Computed values

* paraelectric antimony sulfide iodide, r2SCAN+rVV10 optimized structure: r2SCANh calculated lowest direct bandgap 2.46 eV; vs experiment: smallest direct gap = 1.88 eV (paraelectric, along c, 298 K, E parallel to c, absorption edge)
* strontium gallate in P2₁/c, No. 14: RPBE lattice constant a 8.613 Å, lattice parameter b 9.230 Å, unit cell dimension c 10.941 Å, β 94.14 degrees
* B1 barium selenide: PBE0 highest Γ-point phonon frequency including LO-TO splitting 172 cm-1, longitudinal optical phonon frequency at the Γ point 172 cm-1; vs experiment: zone-centre LO phonon = 156 cm⁻¹
* Na₂Be₄(B₂O₅)(BO₃)₂ in P1, No. 1: PBE0 calculated lowest direct bandgap 7.59 eV
* hexagonal chromium monohydride: r2SCANh bulk modulus K 101 GPa; vs experiment: bulk modulus = 248 GPa (298 K, DAC XRD compression)
* Ni2B in I4/mcm: r2SCAN+D3 lattice constant a 4.907 Å, unit cell dimension c 4.191 Å; vs experiment: a = 4.993, c = 4.249 Å (CuAl2 type)
* scheelite-type PWO in I4₁/a, No. 88: RPBE (remark: of the electrons alone, at long wavelengths) real part of the refractive index 2.12, n_max − n_min 0.0624; vs experiment: refractive index = 2.2 (at emission maximum, 420-425 nm), size of the birefringence = 0.08 (stolzite, at 589 nm)
* olivine-type lithium magnesium phosphate: revPBE cell volume per atom 10.7 Å³/atom; vs experiment: volume = 10.05 Å³/atom (diffraction)